Calculated properties

Crystal  Space group  Case  Theory  Result  experimental value
Fe13Mn17O40  P-1, #2  -  r2SCAN, with a core hole  average O 1s core-electron binding energy (CEBE) in the core-hole approach 529.59 eV; largest O 1s core-level shift between any two sites 0.40 eV  -
BaTe4  Cmmm, #65  spin polarisation off  r2SCAN+rVV10  formation energy from the elements -0.69 eV/atom  -
RuWTa4  Cmmm, #65  -  r2SCAN meta-GGA  shear modulus 118 GPa; E 305 GPa  -
Al2AcLaO6  Fm-3m, #225  -  r2SCAN meta-GGA  magnetization M 0.00 μ_B/atom  -
KYHf2N4  R-3m  temperature: 300, mass of: K, mass: 85.5  Boltzmann equation in PET-MAD, on a structure that the potential relaxed and DFT didn't, with K's mass set to 85.5  mean phonon thermal conductivity at 300 K from ML-potential Boltzmann transport with mass substitution on one element 9.02 W/m·K; maximum directional κ_lat at T = 300 K from the phonon BTE with an ML potential and an artificial mass for one element 11.84 W/m·K; lattice thermal conductivity along the least conductive direction at 300 K (BTE, machine-learned potential, atomic mass of one element changed) 3.37 W/m·K; lattice thermal conductivity anisotropy ratio κ_max/κ_min at 300 K (BTE, machine-learned potential, one element's mass changed) 3.51; directionally averaged lattice thermal conductivity of the isotopically pure crystal at 300 K from the Boltzmann transport equation using a machine-learned interatomic potential, with a modified mass for one element 9.19 W/m·K; mean frequency-normalised phonon broadening at 300 K from Boltzmann transport using an ML force field with one element's atomic mass artificially changed 1.48 %  -
Li24B3As3P8O32  P321, #150  (0001) face  r2SCAN+rVV10  surface energy per unit area 0.11 J m⁻²  -
CsRbBi2  P212121  -  r2SCAN meta-GGA  volume per atom 49.7 Å^3/atom  -
VNiSi2O7  P1, #1  -  r2SCAN+U  volume per atom 10.5 Å^3/atom  -
CdAcPO  P4/nmm, #129  -  r2SCAN meta-GGA  shear modulus 38 GPa; E 96 GPa  -
In2CsSbAs  Pmmn, #59  spin-orbit: if heavy  the bands' velocities (r2SCAN, with PBEsol's spin-orbit correction)  plasma frequency (r2SCAN, with any SOC correction) 3.51 eV  -
Tl2SiTe2Se  P21/c, #14  temperature: 600, bands: hse06, carriers: electrons, doping: 19  phonons at Γ and the response to a field (r2SCAN+rVV10)  zero-frequency dielectric constant ε(0) given to AMSET 21.1; effective polar phonon energy 11 meV  -
CaCuO2  P4/mmm  -  HSE06 hybrid DFT  highest Γ-point phonon frequency without LO–TO splitting (HSE06) 600 cm⁻¹; HSE06 integrated intensity of the strongest infrared band 1061 km/mol per formula unit; total IR intensity per unit volume (HSE06) 53.05 km/mol per Å³; HSE06 IR intensity ratio I_max/ΣI 43 %; ν (strongest IR line, HSE06) 600 cm⁻¹  CaCuO2 (infinite-layer, P4/mmm): highest zone-centre phonon = 573 cm⁻¹ (film, 300 K, infrared reflectivity)